Ni2AlSb in Pmm2, (110) surface, 4.8 Å film | PBE | surface energy γ 0.60 J m-2
Co3AlFe2 in P-3m1 | PET-OMat-S (machine-learned potential) | polycrystalline transverse sound velocity 3.530 km/s | θ_D from elastic constants 517.9 K
Ge2SiC in Cm, neutral V_C center (site 1 of 2), pure-element reservoirs, 32-atom supercell | PET-MAD-S 1.6 (machine-learned potential) | formation enthalpy 1.03 eV
ruthenium, (10-10) film, thickness of about 7 Å, with substitution of the outermost Ru by Pt | PBEsol | vacuum work function 5.67 eV
WMoAl10 in P312, neutral V_Al center (site 5 of 5), supercell size: 36 atoms | PBE (remark: doubtful: the average over energy may be far from the value at the Fermi level itself, and can even change the other way) | density of electronic states g(E) within roughly 0.4 eV on either side of the Fermi level 0.286 states/eV per atom
germanium carbide in Cm, Al_Ge center (site 5 of 5), 1/15 substitution | PBEsol (remark: doubtful: it relaxed to a cell whose proportions differ from the given one's by over 8%) | ΔE_sub 0.28 eV
RbAlSiO4 in P63, neutral Si vacancy, 42-atom cell, from the pure elements | PET-OMat-S (machine-learned potential) | formation enthalpy 15.68 eV
Li9Bi2Sb in Immm | WC | directionally averaged hole effective mass (harmonic mean) 0.238 m_0
ScTaMo4 in F-43m, neutral V_Ta center, supercell size: 24 atoms | PBE | mean outward relaxation of the nearest neighbours around the defect 0.010 Å | largest atomic shift in the host crystal 0.018 Å
Mg3Zn2CdO6 in P31m, Ga substituting for Zn, 1 in 6 | r2SCAN | ΔE_sub -0.21 eV
MoRu in P-6m2, (11-20) surface, 8.2 Å film | PBEsol | average nearest-neighbor distance 2.567 Å | distance between the top and bottom atomic planes of the slab 6.583 Å | minimum interatomic distance 2.531 Å
cristobalite silica in P4_12_12 | LDA | V/N 14.1 A^3/atom; vs measured: volume = 14.36 Å³/atom (301 K, diffraction)
FeB-type hafnium monosilicide, Nb_Hf center, doped with 25% niobium | PBEsol | density of electronic states g(E) within roughly 0.4 eV on either side of the Fermi level 0.364 states/eV per atom
tetragonal barium titanate in P4mm, neutral V_Ba center, supercell size: 30 atoms | HSEsol (remark: doubtful) | M_tot per cell 2 μ_B
lithium indium oxide in R-3m | PBEsol | theoretical bandgap energy 2.33 eV; vs measured: LiInO2 (I41/amd): optical gap = 4.0 eV (from a Tauc plot, at an unstated temperature, by diffuse reflectance, on a powder)
rock-salt erbium phosphide, (001) slab, film thickness 5.6 Å | PBEsol (remark: not the ground state) | vacuum work function 4.51 eV
barium metaniobate in P-31m | MACE-MPA-0 (machine-learned potential) | ΔH_f -2.93 eV/atom
Ni2Cu3, (001) film, film thickness ~12 Å, {110}-oriented with respect to the parent cubic axes, Ag in place of the outermost Cu | PBE (remark: doubtful) | density of electronic states g(E) within roughly 0.2 eV on either side of the Fermi level 0.808 states/eV per atom
Ba2MnO3 in C2/c | PBE (remark: not the ground state) | theoretical max. energy gap near E_F 0.711 eV | theoretical energy gap between occupied and unoccupied states 0.711 eV
PtS2, sheet | PBE | electron affinity χ 4.63 eV
GeSi5N8 in I-4, Bi_Si center (site 2 of 2), 1/10 substitution | MACE-MPA-0 (machine-learned potential) | ΔE_sub 5.27 eV
W2MoS4Se2 in Cm | PBE+D3(BJ) | unit cell dimension a 12.45 Å | unit-cell edge length b 3.198 Å | unit-cell parameter c 9.634 Å
barium zinc oxysulfide in Cmcm, (100) slab, film thickness 3.9 Å | revTPSS (remark: doubtful: it includes the strain energy of another functional's geometry) | surface energy γ 0.49 J m-2
Sn4As3P in Pm-3m, Se substituting for As, 1 in 12 | PBE | density of electronic states g(E) within roughly 0.4 eV on either side of the Fermi level 0.347 states/eV per atom